Computed values

## anti-La2O3-type Mg3Sb2, under 2 GPa pressure
DFT-PBEsol results
lattice parameter a: 4.498 Å
cell length c: 7.075 Å
theoretical density: 4.239 g/cm³
mean nearest-neighbor separation: 2.843 Å
shortest Mg nearest-neighbour distance: 2.796 Å
maximum first-shell bond length around magnesium: 3.199 Å
measured: Mg3Sb2 (P-3m1) at ambient pressure: a = 4.564, c = 7.231 Å (polycrystal, powder X-ray diffraction), density = 4.09 g/cm³

## tetragonal Ni-Al compound NiAl5 (space group P4/mmm)
DFT (r2SCAN) results
lattice parameter a: 2.787 Å
cell length c: 11.22 Å
theoretical density: 3.690 g/cm³
mean nearest-neighbor separation: 2.635 Å

## GaBAs2 (space group R3m), -2.25% biaxial strain in the (0001) plane
DFT (r2SCAN) results
lattice parameter a: 3.613 Å
cell length c: 18.55 Å
theoretical density: 5.474 g/cm³
mean nearest-neighbor separation: 2.162 Å
shortest As nearest-neighbour distance: 2.068 Å
maximum first-shell bond length around arsenic: 2.432 Å

## tetragonal TiSi2C3 (space group I-4m2), under biaxial strain of +0.5% in the (001) plane
DFT-PBEsol results
lattice parameter a: 3.159 Å
cell length c: 13.52 Å
theoretical density: 3.447 g/cm³
mean nearest-neighbor separation: 1.918 Å
shortest C nearest-neighbour distance: 1.894 Å
maximum first-shell bond length around carbon: 2.015 Å

## alpha-GeTe (space group R3m)
DFT-PBEsol results
lattice parameter a: 4.162 Å
cell length c: 10.47 Å
theoretical density: 6.351 g/cm³
mean nearest-neighbor separation: 2.833 Å
shortest Ge nearest-neighbour distance: 2.833 Å
maximum first-shell bond length around germanium: 3.119 Å
measured: a = 4.165, c = 10.67 Å (rhombohedral distorted rocksalt, 309 K, hexagonal setting, neutron powder diffraction), density = 6.19 g/cm³ (298 K)

## trigonal GaAlN2 (gallium aluminum nitride) (space group P3m1)
DFT-PBEsol results
lattice parameter a: 3.147 Å
cell length c: 10.18 Å
theoretical density: 4.744 g/cm³
mean nearest-neighbor separation: 1.911 Å

## rocksaline MgMoN2, under biaxial strain of +2% in the (0001) plane
DFT-PBEsol results
lattice parameter a: 2.957 Å
cell length c: 10.44 Å
theoretical density: 6.231 g/cm³
mean nearest-neighbor separation: 2.139 Å
shortest Mo nearest-neighbour distance: 2.129 Å
maximum first-shell bond length around molybdenum: 2.129 Å
measured: unstrained MgMoN2 (P63/mmc): a = 2.911, c = 10.55 Å (298 K, diffraction)

## tetragonal Al2AsSb (space group P-4m2), under uniaxial strain of +1.2% in the [001] direction
DFT-PBEsol results
lattice parameter a: 4.173 Å
cell length c: 5.997 Å
theoretical density: 3.985 g/cm³
mean nearest-neighbor separation: 2.538 Å
shortest As nearest-neighbour distance: 2.504 Å
maximum first-shell bond length around arsenic: 2.504 Å

## alpha-Pt2Si
DFT-PBEsol results
lattice parameter a: 3.930 Å
cell length c: 5.940 Å
theoretical density: 15.14 g/cm³
mean nearest-neighbor separation: 2.463 Å
measured: a = 3.948, c = 5.963 Å (diffraction), density = 16.268 g/cm³ (X-ray)

## B20 CoSi (space group P213), at 1.5 GPa
DFT-PBEsol results
lattice parameter a: 4.377 Å
theoretical density: 6.891 g/cm³
mean nearest-neighbor separation: 2.293 Å
shortest Co nearest-neighbour distance: 2.293 Å
maximum first-shell bond length around cobalt: 2.693 Å
volumetric strain: -0.603 %
measured: CoSi (FeSi type, P213) at ambient pressure: density = 6.506 g/cm³; CoSi (cubic, P213) at ambient pressure: a = 4.43 Å

## rocksalt MgS
DFT-PBEsol results
lattice parameter a: 5.180 Å
theoretical density: 2.694 g/cm³
mean nearest-neighbor separation: 2.590 Å
shortest S nearest-neighbour distance: 2.590 Å
maximum first-shell bond length around sulfur: 2.590 Å
measured: a = 5.2 Å (298 K, X-ray powder diffraction), density = 2.68 g/cm³ (cubic, theoretical density)

## cubic Ag-Cd compound AgCd (space group Pm-3m)
DFT-PBEsol results
lattice parameter a: 3.310 Å
theoretical density: 10.09 g/cm³
mean nearest-neighbor separation: 2.867 Å
measured: a = 3.332 Å (β, CsCl type)

## kotulskite (PdTe), under uniaxial strain of -2.4% in the [0001] direction
DFT-PBEsol results
lattice parameter a: 4.192 Å
cell length c: 5.478 Å
theoretical density: 9.323 g/cm³
mean nearest-neighbor separation: 2.760 Å
shortest Te nearest-neighbour distance: 2.781 Å
maximum first-shell bond length around tellurium: 2.781 Å
measured: unstrained PdTe (NiAs-type hexagonal, P63/mmc): a = 4.152, c = 5.671 Å (powder X-ray diffraction); unstrained PdTe (kotulskite, nickeline type, P63/mmc): density = 9.18 g/cm³

## SiC (space group P3m1)
DFT-PBEsol results
lattice parameter a: 3.081 Å
cell length c: 7.831 Å
theoretical density: 3.103 g/cm³
mean nearest-neighbor separation: 1.795 Å
shortest C nearest-neighbour distance: 1.605 Å
maximum first-shell bond length around carbon: 1.890 Å
measured: SiC (phase not stated): density = 3.16 g/cm³ (ceramic, 293 K, sintered)

## SnSi2 (space group P3m1)
DFT-PBEsol results
lattice parameter a: 4.106 Å
cell length c: 10.08 Å
theoretical density: 3.947 g/cm³
mean nearest-neighbor separation: 2.467 Å

## hcp Mg (space group P63/mmc)
DFT-PBEsol results
lattice parameter a: 3.182 Å
cell length c: 5.139 Å
theoretical density: 1.792 g/cm³
mean nearest-neighbor separation: 3.159 Å
shortest Mg nearest-neighbour distance: 3.159 Å
maximum first-shell bond length around magnesium: 3.182 Å
measured: a = 3.209, c = 5.211 Å (hcp, powder, 300 K, X-ray diffraction), density = 1.74 g/cm³ (cast)